DFT results

In the lab, CuTi2S4 (Fd-3m) shows a volume of 17.89 Å³/atom (293 K, diffraction). spinel CuTi2S4 was studied in PBE, where its volume per atom equals 18.0 Å^3/atom.